{"formula": "tetragonal Cd₂HfZn₃", "sg": "P4/mmm", "case": "keeping the Mg₂HfZn₃ lattice", "xc": "DFT (PBEsol)", "density of states within about 0.2 eV of the Fermi level [states/eV per atom]": 0.304}
{"formula": "trigonal ordered Sn₀.₅Ge₁.₅C", "sg": "P3m1", "case": "at 5 GPa", "xc": "PET-MAD-S 1.6 (machine-learned potential)", "volume [Å³/atom]": 16.1}
{"formula": "tetragonal yttrium tantalate", "sg": "I4₁/amd", "case": "keeping the YVO₄ lattice", "xc": "r2SCAN meta-GGA", "calculated smallest direct gap [eV]": 5.323, "experiment": "unstrained YTaO4 (C2/c): optical gap = 5.0 eV (single crystal, absorption edge from Tauc plots of polarized transmittance)"}
{"formula": "orthorhombic CoCu₇", "sg": "Fmmm", "xc": "BEEF-vdW", "density of states within about 0.4 eV of the Fermi level [states/eV per atom]": 0.572, "largest spin moment on one atom [μB]": 1.557}
{"formula": "monoclinic Y₁₀BC", "sg": "C2/m", "xc": "DFT (PBEsol)", "remark": "doubtful: the cell and its end members may not have kept one structure", "energy of mixing from Y5C and Y5B in the R-3m structure [meV/atom]": 6.740}
{"formula": "rhombohedral Ag₂GeTeO₆", "sg": "R3", "case": "keeping the Ag₂SiTeO₆ lattice", "xc": "MACE-MPA-0 (machine-learned potential)", "remark": "without LO-TO splitting", "highest zone-center phonon [cm-1]": 652}
{"formula": "Tl2BaSn2Te4", "sg": "C2/m", "case": "+1.5% uniaxial strain along [010]", "xc": "DFT (PBEsol)", "remark": "doubtful", "mean electronic relative permittivity": 17.89, "long-wavelength refractive index (mean over directions)": 4.230}
{"formula": "GaAl2PAs2", "sg": "I-4m2", "xc": "DFT (PBEsol)", "bulk modulus [GPa]": 76}
{"formula": "tetragonal HfRu₂B₂", "sg": "I4/mmm", "xc": "WC", "density of states within about 0.2 eV of the Fermi level [states/eV per atom]": 0.604}
{"formula": "CuIn2AsTe2", "sg": "I-4m2", "xc": "r2SCAN+D3(BJ)-ATM", "formation energy [eV/atom]": -0.35}
{"formula": "orthorhombic Ta₂Al₃Pb", "sg": "Fmmm", "xc": "HSE06 hybrid DFT", "volume [Å³/atom]": 22.1}
{"formula": "tetragonal HfAu₂Mg", "sg": "P4/mmm", "xc": "r2SCAN meta-GGA", "density of states within about 0.2 eV of the Fermi level [states/eV per atom]": 0.654, "mean Fermi velocity [10⁵ m/s]": 5.304, "Drude plasma energy (mean over directions) [eV]": 6.180, "Drude plasma energy (in the basal plane) [eV]": 6.345, "Drude plasma energy (along c) [eV]": 5.837, "resistivity times mean free path, ρλ (mean over directions) [10⁻¹⁶ Ω m²]": 9.561}
{"formula": "L12 TiIr₃", "case": "(111)-plane biaxial strain: -1%", "xc": "r2SCAN meta-GGA", "lowest optical phonon at the zone centre (negative if imaginary) [cm⁻¹]": 133.3}
{"formula": "tetragonal AgCuCdSnSe₄", "sg": "I-4", "xc": "r2SCAN meta-GGA", "remark": "doubtful", "mean lattice thermal conductivity at 300 K [W/(m K)]": 1.763, "lattice thermal conductivity across the c axis at 300 K [W/(m K)]": 1.864, "lattice thermal conductivity along the c axis at 300 K [W/(m K)]": 1.562, "mean lattice thermal conductivity at 300 K with a single isotope of each element [W/(m K)]": 1.770}
{"formula": "defect chalcopyrite CdAl2Te4", "sg": "I-4", "xc": "DD-r2SCANH", "calculated smallest direct gap [eV]": 2.865}
{"formula": "monoclinic La₂Rh₂Ag", "sg": "P2/m", "xc": "r2SCAN meta-GGA", "formation energy [eV/atom]": -0.62}
{"formula": "cubic MgScIrGe", "sg": "F-43m", "xc": "DFT (PBEsol)", "elastic constant C44 [GPa]": 87.43, "Poisson's ratio (Hill average)": 0.391}
{"formula": "tetragonal YTiSi", "sg": "P4/nmm", "xc": "vdW-DF-cx", "volume [Å³/atom]": 20.1}
{"formula": "trigonal Mn₉Co₂Pt", "sg": "P-3m1", "xc": "DFT-LDA", "density of states within about 0.4 eV of the Fermi level [states/eV per atom]": 1.359}
{"formula": "Li2O", "sg": "P42/mnm", "case": "started as Pnnm", "xc": "HSE06 hybrid DFT", "calculated smallest direct gap [eV]": 5.100}
{"formula": "tetragonal Hf₂CrIn", "sg": "P4/mmm", "xc": "rev-vdW-DF2", "volume [Å³/atom]": 18.8}
{"formula": "CaV2O6", "sg": "C2/m", "xc": "TPSSh", "calculated smallest direct gap [eV]": 3.919}
{"formula": "trigonal ordered Hg₀.₅Zn₀.₅Se", "sg": "P3m1", "xc": "r2SCAN meta-GGA", "lowest optical phonon at the zone centre (negative if imaginary) [cm⁻¹]": 16.50}
{"formula": "hexagonal KScTe₂", "sg": "P6₃/mmc", "xc": "BEEF-vdW", "lowest optical phonon at the zone centre (negative if imaginary) [cm⁻¹]": 29.63}